Computed values

With DFT-PBEsol, we obtain for trigonal ordered NaGa₀.₅Al₀.₅O₂ in #164 a theoretical density of 3.642 g/cc, a nearest-neighbor distance averaged over all atoms of 2.010 angstrom, a lattice parameter a of 2.967 angstrom, a unit-cell parameter c of 12.37 angstrom and a mean Na-site bond distance (CN = 2) of 2.092 angstrom.
Calculations on orthorhombic SrPbAsBr in #25 with PBE+D3(BJ) (remark: doubtful) yield a ⟨ε∞⟩ of 6.160 and a long-wavelength index of refraction (isotropic average) of 2.482.
Calculations on Co2IrNiAs2 in P-62m with PET-OMat-S (machine-learned potential) (remark: without LO-TO splitting) yield a top zone-centre optical mode of 295 cm⁻¹.
Measurements on SnF2 (monoclinic, C2/c) find a density of 4.8749 g/cm³ (single crystal, 293 K, buoyancy). Calculations on SnF2 in P41212 (started as P41212) with DFT-PBE yield a lattice parameter a of 5.245 angstrom and a theoretical density of 4.469 g/cc.
Calculations on triclinic aluminum tantalate (AlTaO₄) in #2 (53% unlike-species pairs, P-1 ordering) with PBE0@PBE yield a theoretical bandgap of 6.27 eV.
With PET-MAD-S 1.6 (machine-learned potential), we obtain for HfWTi2Si4 in Pm (+1.6% uniaxial strain along [100]) an E_strained − E_unstrained of 3.089 meV atom⁻¹ and a σ (uniaxial, tension positive) of 4.070 GPa.
Calculations on MgCo3O4 in Pm with DFT-PBEsol yield a theoretical density of 4.983 g/cc, a nearest-neighbor distance averaged over all atoms of 1.910 angstrom, a lattice parameter a of 5.065 angstrom, a lattice constant b of 3.165 angstrom, a unit-cell parameter c of 5.511 angstrom and a ∠(a, c) of the conventional cell of 90.61 °.
With PET-OMAD-S (machine-learned potential), we obtain for HfTa3Si4 in Pmmm a lowest zone-centre optic mode frequency (negative when imaginary) of -88.78 cm⁻¹.
With PET-OMat-S (machine-learned potential), we obtain for orthorhombic Si₄CGe₃ in #38 (+1.6% [010] uniaxial strain) an E_strained − E_unstrained of 2.425 meV atom⁻¹ and a σ (uniaxial, tension positive) of 2.497 GPa.
In experiments on In2O3 (bixbyite, Ia-3), the band gap is 2.9 eV (direct). Calculations on Rh2O3(II)-type indium oxide with LDA (VWN) yield a theoretical bandgap of 0.65 eV.
With DFT-r2SCAN, we obtain for CoAl3 in Pm-3m (+1.5% uniaxial strain along [111]) a volume of 13.4 Å³ per atom.
With RPBE, we obtain for orthorhombic PdPtSi₂ in #26 (fixed PdNiSi₂ cell) a density of states N(E) averaged over approximately EF ± 0.2 eV of 0.230 states/eV per atom.
With PBE+U, we obtain for trigonal Ba₅Fe₂V₃O₁₄ in #164 a formation enthalpy of -2.67 eV per atom.
When CdSe (F-43m) is measured, the Young's modulus is 53 GPa (film, on GaSb (211)B substrate, nanoindentation). When CdSe (P63mc) is measured, the shear modulus is 15.3 GPa. Calculations on zinc blende cadmium selenide with DFT-r2SCAN yield a Hill-averaged shear modulus GH of 15.35 GPa, an isotropic Young's modulus in the Voigt–Reuss–Hill (VRH) scheme of 41.95 GPa, an elastic modulus C11 of 63.72 GPa, an elastic modulus C12 of 46.63 GPa and an elastic modulus C44 of 22.71 GPa.
Calculations on tetragonal Sr₂TaSnO₆ in #123 with DFT-PBEsol yield a formation enthalpy of -2.63 eV per atom.
With PET-OMAD-S (machine-learned potential), we obtain for C15 CaIr2 in Fd-3m a volume of 17.5 Å³ per atom.
Calculations on a free-standing 2D crystal of tungsten ditelluride (WTe₂) with DFT-r2SCAN yield a density of states N(E) averaged over approximately EF ± 0.2 eV of 0.140 states/eV per atom.
Calculations on IrMoO5 in Amm2 with DFT-r2SCAN yield a density of states N(E) averaged over approximately EF ± 0.2 eV of 0.245 states/eV per atom.
With DFT-PBEsol, we obtain for trigonal CuZnO₂ in #156 a lowest zone-centre optic mode frequency (negative when imaginary) of 81.35 cm⁻¹.
In the lab, AlN (F-43m) shows a smallest direct gap of 5.93 eV (film, spectroscopic ellipsometry). With r2SCAN+rVV10, we obtain for hexagonal aluminum nitride (AlN) in #194 (pressurized to 1.5 GPa) a theoretical lowest direct band-gap energy E_dir of 3.132 eV.
Calculations on cubic La₃Al in #221 with DFT-PBE yield a lowest zone-centre optic mode frequency (negative when imaginary) of 39.11 cm⁻¹.
Calculations on HfPtS4 in P2/m (-2.4% biaxial strain in the (100) plane) with optB88-vdW yield a volume of 20.2 Å³ per atom.
In experiments on Nb3Au (Pm-3n), the volume is 17.56 Å³/atom (diffraction). Calculations on cubic Nb₃Au in #223 with PET-MAD-S 1.6 (machine-learned potential) yield a volume of 17.8 Å³ per atom.
Calculations on trigonal niobium disulfide (NbS₂) in #164 with DFT (LDA) yield a volume of 17.7 Å³ per atom.